{"compound": "tetragonal Ti5Ru4Pd", "space_group": "P4/mmm, tetragonal", "system": "(101)-oriented surface, 9.0 Å thin film", "method": "DFT-HSE06", "computed band gap [eV]": 0.00}
{"compound": "HfIn2", "system": "(010)-oriented slab, ~14 Å thick, outermost In replaced by Sn", "method": "SCAN+rVV10", "computed band gap [eV]": 0.00}
{"compound": "hexagonal UCoSn", "space_group": "P-62m, hexagonal", "system": "(10-10)-oriented surface, 12.0 Å thin film", "method": "DFT (LDA)", "computed band gap [eV]": 0.00, "lab value": "bulk UCoSn (ZrNiAl type, P-62m): band gap = 0 eV (a metal, no gap)"}
{"compound": "PbBi2Te2Se2", "space_group": "P2/m", "method": "DFT-HSE06", "computed band gap [eV]": 0.80}
{"compound": "In3PAs2", "space_group": "Imm2", "system": "(100) surface, 8.5 Å film", "method": "DFT-HSE06", "computed band gap [eV]": 1.67, "lab value": "bulk In3PAs2 (alloy, F-43m): band gap = 0.7 eV (0 K, transmission edge and photoluminescence)"}
{"compound": "cubic AgBC4P4", "space_group": "P-43m, cubic", "method": "DFT-HSE06", "computed band gap [eV]": 4.06}
{"compound": "monoclinic VPt4Pd2", "space_group": "C2/m, monoclinic", "system": "(100)-oriented surface, 8.6 Å thin film", "method": "r2SCAN+SOC", "computed band gap [eV]": 0.00}
{"compound": "tetragonal CaSc2Pd2", "space_group": "P4/mbm, tetragonal", "method": "DFT-PBEsol", "computed band gap [eV]": 0.00}
{"compound": "CoAu2Zn5", "system": "(100) film, about 8 Å thick (on the ordered crystal's own axes), with Ag for the outermost Au", "method": "DFT-HSE06", "computed band gap [eV]": 0.00}
{"compound": "tetragonal Hf5NbRu4", "space_group": "P4/mmm, tetragonal", "system": "(110)-oriented surface, 9.1 Å thin film", "method": "DFT-HSE06", "computed band gap [eV]": 0.00}
{"compound": "rhombohedral BaMgAgAl", "space_group": "R3m, rhombohedral", "method": "DFT-PBEsol", "computed band gap [eV]": 0.00}
{"compound": "Cr2CO", "space_group": "Cmcm", "method": "DFT-HSE06", "computed band gap [eV]": 0.00}
{"compound": "trigonal Rb2MgFeH6", "space_group": "P-3m1, trigonal", "system": "(11-20)-oriented surface, 11.9 Å thin film", "method": "HSE12s", "computed band gap [eV]": 2.87}
{"compound": "monoclinic Ni2AgSb4", "space_group": "C2/m, monoclinic", "method": "DFT (LDA)", "computed band gap [eV]": 0.00}
{"compound": "Sc3Hf2ZrN6", "space_group": "C2/m", "system": "(010) surface, 9.5 Å film", "method": "optB88-vdW", "computed band gap [eV]": 0.00}
{"compound": "orthorhombic Y2Ga6As3N5", "space_group": "Amm2, orthorhombic", "method": "mBEEF", "computed band gap [eV]": 0.00}
{"compound": "orthorhombic LaAuZn2Si", "space_group": "Imm2, orthorhombic", "system": "(010)-oriented surface, 12.7 Å thin film", "method": "r2SCAN+SOC", "computed band gap [eV]": 0.00}
{"compound": "tetragonal Hf4ZrCu", "space_group": "P4/mmm, tetragonal", "method": "DFT-r2SCAN", "computed band gap [eV]": 0.00}
{"compound": "Ti3W3Al2", "space_group": "R32", "system": "(10-10) surface, 8.2 Å film", "method": "DFT-HSE06", "computed band gap [eV]": 0.00}
{"compound": "Ba2GeO2Te2", "space_group": "P21/m", "system": "(010) surface, 9.6 Å film", "method": "DFT-HSE06", "computed band gap [eV]": 2.08}
{"compound": "monoclinic Ir7NiSn3Ge", "space_group": "Cm, monoclinic", "method": "DFT-r2SCAN", "computed band gap [eV]": 0.00}
{"compound": "monoclinic Ag7CuAu", "space_group": "Cm, monoclinic", "method": "DFT-HSE06", "computed band gap [eV]": 0.00}
{"compound": "cubic Ti6In2Se", "space_group": "Fm-3m, cubic", "method": "revPBE0", "computed band gap [eV]": 0.26}
{"compound": "Mg3Bi2", "system": "(0001) film, about 14 Å thick", "method": "HSE12s", "computed band gap [eV]": 0.65}